{"formula": "Ni2CuAuSn4", "sg": "P-3m1", "xc": "GGA-PBEsol", "volume [Å³ per atom]": 18}
{"formula": "delafossite AgScO2", "sg": "R-3m", "xc": "G0W0 with spin-orbit coupling", "calculated band gap [eV]": 3.7, "expt.": "optical gap = 3.8 eV (powder, diffuse reflectance)"}